In the lab, LiNbO3 (R3c) shows a band gap of 4.0 eV (approximate value). According to RPBE, monoclinic LiNbO3 (C2/m, no. 12) has a calculated E_gap of 3.69 eV.
Experiment gives bulk CsCl (Pm-3m) a band gap of 8.2 eV. At the HSE06@PBE level, the (001) rocksalt CsCl surface (Fm-3m, no. 225) (10.3 Å film) shows a calculated E_gap of 5.92 eV.
In the lab, Nb2Se3 (P21/m) shows a band gap of 0 eV (a metal, no gap). At the r²SCAN+D3(BJ)-ATM level, monoclinic Nb2Se3 (P21/m, no. 11) shows a calculated E_gap of 0.00 eV.
At the DFT-LDA level, the (110) orthorhombic TiGeSi surface (Fdd2, no. 43) (10.6 Å film) shows a calculated E_gap of 0.00 eV.
According to DFT (PBEsol), the (0001) surface of CoCu2 (P-3m1) (6.3 Å film) has a calculated E_gap of 0.00 eV.
At the B3LYP level, rhombohedral ScGaO3 (R3c, no. 161) shows a calculated E_gap of 5.99 eV.
At the PBE+D3(BJ) level, a (100) film of Mg4ZnO5 (about 13 Å thick ({211} on the underlying cubic axes), with Sn for the outermost Mg) shows a calculated E_gap of 0.93 eV.
According to revPBE+D3(BJ), the (001) Ge surface (4.3 Å film, hydrogen-capped) has a calculated E_gap of 2.33 eV.
According to r2SCAN meta-GGA, the (001) tetragonal RuPd2NiGe2 surface (P-4m2, no. 115) (6.5 Å film) has a calculated E_gap of 0.00 eV.
According to DFT (PBEsol), the (110) tetragonal ordered Si0.5Ge0.5O2 surface (I41md, no. 109) (8.6 Å film) has a calculated E_gap of 2.98 eV.
According to HSE06@PBE, rhombohedral LaY3Zr4O14 (R-3m, no. 166) has a calculated E_gap of 4.89 eV.
As measured, SiO2 (P3221) has a band gap of 8.9 eV (α-quartz). According to PBE0@PBE, alpha-quartz SiO2 has a calculated E_gap of 8.44 eV.
According to SCAN, SrAlSnH (P3m1) has a calculated E_gap of 0.78 eV.
At the DFT (PBEsol) level, the (11-20) rhombohedral ordered Mg0.5Cd0.5Se surface (R-3m, no. 166) (7.9 Å film) shows a calculated E_gap of 0.55 eV.
According to PBE+D3, orthorhombic MgSnO2I2 (Pmm2, no. 25) has a calculated E_gap of 0.00 eV.
At the HSE06 hybrid DFT level, a (100) film of ZrTiO4 (about 8 Å thick, with S for the outermost O) shows a calculated E_gap of 4.19 eV.
At the PBE+U level, the (010) monoclinic CrF2 surface (P21/c, no. 14) (4.6 Å film) shows a calculated E_gap of 1.75 eV.
According to PW91, the (101) tetragonal Hf2N2O surface (I4/mmm, no. 139) (3.7 Å film) has a calculated E_gap of 2.96 eV.
In the lab, bulk AlCu (C2/m) shows a band gap of 0 eV (metallic, no gap). According to r2SCAN meta-GGA, the (001) orthorhombic AlCu surface (Pmmn, no. 59) (15.5 Å film) has a calculated E_gap of 0.00 eV.
According to rSCAN, the (11-20) rhombohedral InBP2 surface (R3m, no. 160) (7.4 Å film) has a calculated E_gap of 0.75 eV.
According to DFT-LDA, orthorhombic GaAlNAs (P2221, no. 17) has a calculated E_gap of 0.00 eV.
When CdS (P63mc) is measured, the band gap is 2.58 eV (at 1.3 K). According to PBE0@PBE, wurtzite CdS (P63mc, no. 186) has a calculated E_gap of 2.83 eV.
According to HSEsol, cubic Lu2HgS4 (Fd-3m, no. 227) has a calculated E_gap of 1.17 eV.
Experiment gives bulk CsI3 (Pnma) a band gap of 1.79 eV (single crystal). At the HSE06@PBE level, the (001) surface of CsI3 (Pnma) (5.0 Å film) shows a calculated E_gap of 3.02 eV.
In experiments on HgIn2Te4 (I-42m), the band gap is 0.9 eV (defect stannite, single crystal, 300 K, direct, E perpendicular to c, electroreflectance). According to GW (G₀W₀@PBE), HgIn2Te4 (I-42m) has a calculated E_gap of 0.94 eV.
At the DFT (PBE) level, W2CO (P3m1) shows a calculated E_gap of 0.00 eV.
According to DFT (PBEsol), the (0001) rhombohedral Ta2MoCo9 surface (R-3m, no. 166) (6.1 Å film) has a calculated E_gap of 0.00 eV.
According to PBE+D3(BJ), a slab model of the (110) surface of Na2HgO2 (about 7 Å thick) has a calculated E_gap of 1.88 eV.
At the LDA (VWN) level, ZnCdTe2 (P-4m2) shows a calculated E_gap of 0.71 eV.
Experimentally, GeO2 (P3121) has a band gap of 6.6 eV (hexagonal, quartz type). According to PBE0@PBE, α-quartz GeO2 (P3121) has a calculated E_gap of 5.81 eV.
In the lab, bulk SnIn (phase not stated) shows a band gap of 0 eV (a metal, no gap). At the DFT (PBEsol) level, the (010) monoclinic SnIn surface (C2/m, no. 12) (10.1 Å film) shows a calculated E_gap of 0.00 eV.
Measurements on Ba0.5Sr0.5TiO3 (alloy, Pm-3m) find a band gap of 3.46 eV (film, optical absorption edge). According to PBEsol+U, rhombohedral ordered Ba0.5Sr0.5TiO3 (R3m, no. 160) (remark: doubtful: this method may have relaxed the cell to another structure than the given one) has a calculated E_gap of 2.05 eV.